compound & space group & method & atomic volume [Å³ per atom] & lab value \\
\hline
LiCoPO4 & Cc & r2SCAN+U & 12.1 & LiCoPO4 (Pnma): volume 10.16 Å³/atom (298 K, diffraction) \\
MoI$_3$ & P6$_3$/mcm, hexagonal & r2SCAN+rVV10 & 36.1 & - \\
CoMoCl$_5$ & C2/m, monoclinic & r2SCAN+U & 24.4 & - \\
Tb$_2$Mn$_2$O$_7$ pyrochlore & - & r2SCAN+U & 11.2 & - \\